Calculated properties

| Crystal | Symmetry | System | Theory | Remark | Result | experimental value |
|---|---|---|---|---|---|---|
| Hf2S6V | R-3, No. 148 | under an applied pressure of 3 GPa | PBEsol+DMFT | - | theoretical band gap 0.0 eV | - |
| BeSeTe2Zn2 | Cm, No. 8 | - | r2SCAN meta-GGA | - | bulk modulus 57 GPa | - |
| Au2U | Cmcm, No. 63 | - | SevenNet-0 (machine-learned potential) | doubtful: it relaxed to a cell whose proportions differ from the given one's by over 8% | lowest optical phonon at the zone centre (negative if imaginary) 16.45 cm⁻¹ | - |
| gamma-molybdenum monocarbide | P-6m2, No. 187 | - | HISS | - | density of states within about 0.2 eV of the Fermi level 0.142 states/eV per atom | - |
| RuNi5 | Amm2 | +3.6% biaxial strain in the (010) plane | r2SCAN meta-GGA | - | magnetic moment 0.8 μB per atom | - |
| O12Pb2W2Y2Zn | R-3, No. 148 | -0.5% equibiaxial strain in (0001) | SevenNet-l3i5 (machine-learned potential) | - | energy relative to the unstrained cell 0.504 meV/atom; mean in-plane stress, positive in tension -1.230 GPa | - |
| C26H8Br2F14N2O4 | P-1, No. 2 | under an applied pressure of 1 GPa | mBEEF | doubtful | electron effective mass 2.40 electron masses | - |
| Ba2MoWO6 | Fm-3m | - | MS2 | doubtful: the cell isn't fully relaxed | density of states within about 0.2 eV of the Fermi level 0.282 states/eV per atom; spin polarisation near the Fermi level -4.05 %; largest spin moment on one atom 1.620 μB | - |
| rhombohedral potassium niobium oxide | - | -2% equibiaxial strain in (10-10) | DFT (PBEsol) | - | volume 13 Å³ per atom | unstrained KNbO3 (P4mm): volume 12.98 Å³/atom (diffraction) |
| AsCeORu | P4/nmm, No. 129 | - | r2SCAN meta-GGA | - | bulk modulus 106 GPa | - |
| In2SnTi5 | I4/mmm, No. 139 | - | r2SCAN meta-GGA | - | lattice constant a 4.163 Å; lattice constant c 17.06 Å; density 6.602 g/cm³; mean distance to the nearest neighbour 2.934 Å | - |
| AgGe | P6/mmm, No. 191 | - | SCAN | - | volume 20 Å³ per atom | - |
| orthorhombic calcium chloride | Pnnm, No. 58 | - | DFT (PBEsol) | without LO-TO splitting | highest zone-center phonon 246 cm⁻¹ | - |
| Mn2FeAl3 | P4/mmm | - | DFT-LDA | - | magnetic moment 0.0 μB per atom | - |
| NaAu3ZrTe4 | P-42m | -3.6% biaxial strain in the (100) plane, other dimensions held | HSE06 hybrid DFT | - | theoretical smallest direct gap 1.535 eV; hole mass (harmonic mean over directions) 0.515 m_e; energy relative to the unstrained cell 26.29 meV/atom; mean in-plane stress, positive in tension -4.211 GPa | - |
| AlRbS2 | C2/c, No. 15 | - | r²SCAN+D3(BJ) | - | median energy of the optical transitions 7.816 eV | - |
| Pu5Si3 | I4/mcm, No. 140 | - | r2SCAN meta-GGA | - | volume 23 Å³ per atom | volume 22.16 Å³/atom (diffraction) |
| AgAsBaO4 | P-42c, No. 112 | - | DFT (PBEsol) | - | volume 21 Å³ per atom | - |
| TiPtIn | P63/mmc | - | DFT-LDA | - | theoretical band gap 0.0 eV | - |
| Ca3Cr4O12Y | Pm, No. 6 | - | r2SCAN meta-GGA | - | magnetic moment 0.5 μB per atom | - |
| Nb4Co3 | P6/mmm | - | PET-OMat-S (machine-learned potential) | - | formation energy -0.1 eV per atom | - |
| silicon diselenide | I4/mcm, No. 140 | - | rev-vdW-DF2 | - | volume 30 Å³ per atom | SiSe2 (Ibam): volume 28.25 Å³/atom (diffraction) |
| GeS10Sb6 | R-3m, No. 166 | - | HLE17 | - | theoretical smallest direct gap 0.932 eV | - |
| K2I3BrF2 | I4mm | - | DFT (PBEsol) | without LO-TO splitting | highest zone-center phonon 294 cm⁻¹ | - |
| Co4CuIn3 | P4/mmm, No. 123 | - | DFT (PBEsol) | - | lowest optical phonon at the zone centre (negative if imaginary) 83.16 cm⁻¹ | - |
| ordered AuScTe0.25Se1.75 | Pm, No. 6 | - | DFT (PBEsol) | - | theoretical band gap 0.7 eV | - |
| AsN9 | R-3 | - | r²SCAN+D3(BJ) | - | electron effective mass 6.32 electron masses | - |
| C4H8N2OS | P21/c, No. 14 | under an applied pressure of 4 GPa | rVV10 | doubtful: the cell isn't fully relaxed; without LO-TO splitting | highest zone-center phonon 3439 cm⁻¹ | - |
| GaMnNi2 | P4/mmm, No. 123 | - | HSE06 hybrid DFT | - | theoretical band gap 0.0 eV | GaMnNi2 (phase not stated): band gap 0 eV (metallic, no gap) |
| ordered MnSn0.5Ge0.5 | I4mm, No. 107 | (001) plane strained biaxially by +3%, remaining dimensions unchanged | HISS | - | theoretical band gap 0.0 eV | - |
| RuAl2 | I4/mmm | - | PBEsol+DMFT | - | theoretical band gap 0.0 eV | RuAl2 (Fddd): band gap 0.3 eV (polycrystal, 95% dense, Arrhenius fit of resistivity above 500 K) |
| argon | Fm-3m, No. 225 | under an applied pressure of 4 GPa | HSE06+D3 | - | lattice constant a 4.784 Å; density 2.423 g/cm³; mean distance to the nearest neighbour 3.383 Å; mean distance from the Ar site to its 12 nearest neighbours 3.383 Å | Ar (solid, Fm-3m) at ambient pressure: density 1.77 g/cm³ (solid) |